Calculated properties

Compound; Space group; System; Theory; Remark; Result; lab value
potassium molybdate(VI) (K2MoO4); #12; -; DFT (r2SCAN); -; volume per atom 18.1 Å3/atom; volume = 18.21 Å³/atom (diffraction)
Al1 Ca10 Nb1 O50 Si10 Ti8; #2; -; r2SCAN+rVV10; -; "maximum acousto-optic figure of merit M_2 for longitudinal waves 0.39 10⁻¹⁵ s³/kg; Brillouin figure (n⁷p²/ρv)_max 65.4 10⁻⁹ m² s/kg; pressure coefficient of the mean refractive index 0.91 10⁻³ per GPa; largest stress-optical coefficient 7.80 per TPa"; -
Mo1 Re5 Ti4; #123; (203) slab; DFT (r2SCAN); -; surface energy 3.34 J m⁻²; -
As1 Br2 Na5 Se4; #38; (110) slab; r2SCAN+rVV10; -; surface energy 0.36 J m⁻²; -
C15 TiCr2; -; (311) slab, NSP calculation; DFT (r2SCAN); -; surface energy 3.21 J m⁻²; -
silicon ditelluride (SiTe2); #15; temperature: 600, bands: hse06, carriers: holes, doping: 19; AMSET without the carriers' screening of phonons (r2SCAN's bands fitted to HSE06's, without spin-orbit coupling); -; "p-type carrier mobility at 600 K computed with AMSET 13 cm²/(V s); hole mobility μ_h at 600 K along the second-highest-mobility axis (AMSET) 12 cm²/(V s); relative contribution of polar optical phonons to hole scattering in the pure crystal at 600 K 83 %; 1/τ_POP (holes, pure crystal, 600 K) 92.3 per ps; AMSET carrier mobility at a p-type doping level of 10¹⁹ cm⁻³ and T = 600 K 9 cm²/(V s); hole conductivity σ_p from AMSET (10¹⁹ holes/cm³, 600 K) 15 S/cm"; -
Fe1 O8 P2 Sr1 Zn1; #2; -; Boltzmann equation in r2SCAN+U; -; "coherence fraction κ_C/κ_L at room temperature (r2SCAN+U, BTE) 16.71 %; average phonon linewidth-to-frequency ratio at room temperature from the Boltzmann transport equation with r2SCAN+U 2.92 %"; -
As2 Cu4 Sr1; #166; -; DFT (r2SCAN); -; ΔE_f -0.41 eV per atom; -
ZnNi9O10; P-1; -; r2SCAN+U with the gap of HSE06, with independent particles; -; "Im(ñ) of the film at 248 nm 0.30; film n at 248 nm 3.32"; -
LiCa2CuN2; P42/mnm; (112) surface; DFT (r2SCAN); -; surface energy 1.23 J m⁻²; -
Ge1 Mg2 P4 Sn1; #82; -; Boltzmann equation in r2SCAN; -; "Wigner coherence term as a fraction of the total lattice thermal conductivity at room temperature (r2SCAN, Boltzmann transport) 0.57 %; ratio of maximum to minimum directional lattice thermal conductivity at room temperature from the Boltzmann transport equation with the r2SCAN functional 1.09; lattice contribution to the thermal conductivity along the least conducting axis at room temperature, calculated by solving the BTE with the r²SCAN functional 17.74 W/mK; r2SCAN BTE mode-averaged phonon linewidth normalized by frequency at room temperature 0.72 %; average κ_L (r2SCAN, 300 K) 18.3 W/mK"; -
Ba2 O5 Sc2; #46; temperature: 300; DFT (r2SCAN); -; "r2SCAN Boltzmann-transport lattice thermal conductivity κ_l along the best-conducting direction at room temperature 3.83 W/mK; directionally averaged lattice thermal conductivity κ_l at room temperature for a monoisotopic composition (Peierls–Boltzmann equation, r2SCAN) 3.20 W/mK; four-phonon contribution to the total scattering rate of heat-carrying phonons at room temperature (BTE, r2SCAN) 9.4 %; phonon mean free path at which the normalized cumulative κ_L reaches 0.5 (BTE with r2SCAN, T = 300 K) 48.1 nm; κ_ph,a (300 K, r2SCAN BTE) 2.71 W/mK; r2SCAN lattice thermal conductivity κ_L in the b direction at room temperature from the phonon Boltzmann equation 3.04 W/mK"; -
O5 Re1 Sm2; #85; -; DFT (r2SCAN); -; "D_calc 8.77 g cm⁻³; decomposition energy ΔE_d (compound minus competing phases) -27 meV per atom"; -
Ir2 Si2 U1; #139; (112) slab; DFT (r2SCAN); -; surface energy 1.96 J m⁻²; -
Bi1 Ca1 O5 Ta1; #14; (21-1) slab; DFT (r2SCAN); -; surface energy 0.72 J m⁻²; -
ordered Rb1.5Na0.5Te; #72; (011) slab; DFT (r2SCAN); -; surface energy 0.23 J m⁻²; -
Ag1 F6 Zr1; #87; -; hybrid DFT (HSE06); the magnetic order is undecided; magnetization M 0.00 μB per atom; -
O5 Sc1 Ti2; #15; -; DFT (r2SCAN); the magnetic order is undecided; magnetization M 0.12 μB per atom; -
hexagonal FeInO3; -; -; r2SCAN+U; -; bulk elastic modulus 188 GPa; -
Ge1 N4 Sn1 Zn2; #31; -; hybrid DFT (HSE06); -; volume per atom 12.3 Å3/atom; -
Ba1 S1 Se2; #4; -; DFT (r2SCAN); -; volume per atom 27.5 Å3/atom; -
Li2 Se4 Sn1 Zn1; #121; -; r2SCAN+rVV10; -; volume per atom 24.1 Å3/atom; Li2 Se4 Sn1 Zn1 (Pc): volume = 24.45 Å³/atom (296 K, diffraction)
Al4 Au4 Ba1; #87; -; DFT (r2SCAN); -; "frequency of the softest optical mode at the Brillouin-zone center 22 cm⁻¹; ω_max(Γ) without LO-TO splitting 369 cm⁻¹"; -
antimony selenide iodide (SbSeI); #62; -; HSE06+D3; -; "calculated smallest direct gap 2.03 eV; D_calc 6.15 g cm⁻³; decomposition energy ΔE_d (compound minus competing phases) -47 meV per atom"; density = 5.8 g/cm³ (single crystal)